Computed values

| Crystal | Symmetry | Case | Method | Remark | Magnetization M [μB/atom] | observed |
|---|---|---|---|---|---|---|
| Co3Pd2Ni3 | R3m | - | r2SCAN+rVV10 | - | 1.09 | - |
| Li2Cd2Ti intermetallic | P4/m | - | PBEsol | - | 0.30 | - |
| NbRhCoGa intermetallic | F-43m | - | BEEF-vdW | - | 0.50 | - |
| Mg2LaZn2 | - | (100) film, about 9 Å thick (on the ordered crystal's own axes), with Ce for the outermost La | r2SCAN | doubtful: the cell isn't fully relaxed | 0.21 | - |
| ilmenite NiTiO3 | R-3 | - | PBEsol | - | 0.40 | saturation moment per atom 0.446 μB (in a saturating field, 1.5 K, pulsed-field magnetisation) |
| GdSn2 intermetallic | Cmcm | - | WC | - | 2.35 | - |
| Pt5In intermetallic | - | thin (010)-oriented layer, ~12 Å thick, outermost Pt replaced by Ni | BLYP | - | 0.23 | - |
| ErSeI | Pmmn | - | HISS | not the ground state | 1.00 | - |